First-principles data

With r2SCAN, we obtain for LuScSi2O7 [C2] (at 8 GPa) (remark: doubtful) a CBM effective mass of 2.00 m_e.
With PBE, we obtain for H6TiZn [Imma, #74] a density of states within about 0.4 eV of the Fermi energy of 0.296 states/eV per atom, a spin polarization near E_F of 10.58 % and a maximum spin magnetic moment on a single atom of 0.497 Bohr magnetons.
With PBE+D3, we obtain for Al4TeSe2S [P3m1] (+0.75% shear strain between [1-100] and [0001]) a calculated minimum direct band gap of 1.206 eV.
With PBEsol, we obtain for ordered Ge0.5Sn0.5O2 [F-43m, #216] an average volume per atom of 24.9 A^3/atom.
Calculations on CSi3Sn2 [P3m1, #156] with PET-OMat-S (machine-learned potential) yield a G_Hill of 40.73 GPa, a polycrystalline Young's modulus (Hill) of 103.2 GPa, a second-order elastic constant C11 of 126.9 GPa, a second-order elastic constant C12 of 43.28 GPa, a second-order elastic constant C13 of 41.63 GPa and a second-order elastic constant C33 of 160.0 GPa.
With PBEsol, we obtain for YGaInN3 [P3m1] (remark: without LO-TO splitting) a highest phonon wavenumber at q = 0 (without LO–TO splitting) of 588 cm-1.
Calculations on Ga2InP3 [P3m1, #156] (-0.75% biaxial strain parallel to (0001)) with GLLB-SC yield a CBM effective mass of 0.12 m_e.
With r2SCAN, we obtain for tetragonal Cl6K2Sn [P4/mnc, #128] (+1.5% axial strain in the [001] direction) a length of lattice vector a of 6.937 Å, a cell parameter along the c axis of 10.48 Å, a ρ of 2.698 g/cm^3, a mean nearest-neighbour distance of 2.634 Å, a shortest bond length from Sn to its first coordination sphere of 2.440 Å and a longest Sn–X distance (X = first-shell neighbor) of 2.464 Å. Experiment gives unstrained Cl6K2Sn (P4/mnc) a = 7.058, c = 9.978 Å (diffraction). Experiment gives unstrained Cl6K2Sn (cubic, Fm-3m) a density of 2.71 g/cm³.
With SevenNet-l3i5 (machine-learned potential), we obtain for CdO6Sn2Zn [R3, #146] an average volume per atom of 12.7 A^3/atom.
With r²SCAN+D3(BJ)-ATM, we obtain for Cd2MgS2Se [P3m1, #156] an average volume per atom of 25.3 A^3/atom.
Calculations on ordered Si0.5Ge0.5 [Cm, #8] with r²SCAN+rVV10 (remark: doubtful: it includes the strain energy of another functional's geometry) yield a formation energy of 0.02 eV atom⁻¹.
Calculations on Ge3O8Zr [C222, #21] ((001) biaxial strain, ε_∥ = +1%, ε_⊥ = 0) with PBE (remark: doubtful) yield a hole effective mass (harmonic mean over directions) of 3.015 m_e.
Calculations on ZnSiN2 [R3m] (on the lattice of ZnGeN2) with mBJ yield a calculated minimum direct band gap of 0.729 eV.
Calculations on Cu6Al5 [C2/c] (+3% biaxial strain in the (001) plane) with PBEsol yield a length of lattice vector a of 10.81 Å, a b-axis lattice constant of 6.901 Å, a cell parameter along the c axis of 8.768 Å, a ρ of 5.364 g/cm^3, a mean nearest-neighbour distance of 2.449 Å and a shortest bond length from Cu to its first coordination sphere of 2.420 Å.
Calculations on GeO6Si2 [C222, #21] with PBE0 yield a calculated minimum direct band gap of 7.361 eV.
Calculations on BiPtY [F-43m, #216] with revPBE yield a softest optical mode frequency at q = 0 (negative if unstable) of 105.2 cm-1.
Calculations on perovskite MgGeO3 [Pnma] (-1.5% uniaxial strain along [001]) with PBEsol yield an E_strain of 2.069 meV/atom, an applied uniaxial stress (σ > 0 for tension) of -4.457 GPa and a hole effective mass (harmonic mean over directions) of 1.522 m_e.
Calculations on δ-AuSn [P63/mmc] (+1% uniaxial strain along [11-20]) with PBEsol yield a softest optical mode frequency at q = 0 (negative if unstable) of 53.18 cm-1.
With PBE, we obtain for a sheet of HfVS4 (on the lattice of HfVSe4) (remark: doubtful) a work function of 5.73 eV.
With r2SCAN, we obtain for SeTe7V3W [Pm, #6] (+0.5% biaxial strain parallel to (001)) a density of states within about 0.4 eV of the Fermi energy of 0.626 states/eV per atom.
With LDA, we obtain for Mg3CdGe4O8 [Pm] (remark: doubtful: it includes the strain energy of another functional's geometry) a formation energy of -1.70 eV atom⁻¹.
Calculations on Fe [Fm-3m, #225] with PBE (remark: doubtful) yield an average volume per atom of 10.3 A^3/atom. Experimentally, it has a volume of 11.58 Å³/atom (diffraction).
Calculations on Li6O6Te [R-3, #148] (+1.2% biaxial strain parallel to (0001)) with PBE yield a calculated minimum direct band gap of 3.398 eV.
With PBEsol, we obtain for Cd2HgS3 [I-4m2, #119] ((001) biaxial strain, ε_∥ = +2%, ε_⊥ = 0) a calculated minimum direct band gap of 0.342 eV.
With PBEsol, we obtain for ordered In0.5Al0.5P [P3m1, #156] (+2% axial strain in the [1-100] direction) an average transverse strain of -0.534 %.
Calculations on O [P3_221, #154] with r²SCAN+D3(BJ) (remark: doubtful) yield a CBM effective mass of 3.05 m_e.
With PBEsol, we obtain for AlN [F-43m, #216] (cell parameters taken from GaN) a mean nearest-neighbour distance of 1.947 Å and an average of the 4 shortest interatomic distances from the Al site of 1.947 Å.
Calculations on ordered GaTe0.5Se0.5 [P-6m2, #187] with r²SCAN+D3(BJ) (remark: without LO-TO splitting) yield a highest phonon wavenumber at q = 0 (without LO–TO splitting) of 299 cm-1.
With PBEsol, we obtain for Sr2LaBiO6 [P4/mmm] a formation energy of -2.15 eV atom⁻¹.
Calculations on zinc-blende InAs [F-43m] (-3% biaxial strain in the (001) plane) with revPBE+D3(BJ) (remark: doubtful: the smearing may have much effect on the result; without LO-TO splitting) yield a highest phonon wavenumber at q = 0 (without LO–TO splitting) of 227 cm-1. When unstrained InAs (F-43m) is measured, the highest zone-centre phonon is 215 cm⁻¹ (polycrystal, far-infrared reflectivity).
With HSE06, we obtain for Au3NbSe4 [P-43m, #215] a calculated minimum direct band gap of 1.916 eV.
With optB86b-vdW, we obtain for TaPtS4 [P2/m] a density of states within about 0.2 eV of the Fermi energy of 0.553 states/eV per atom.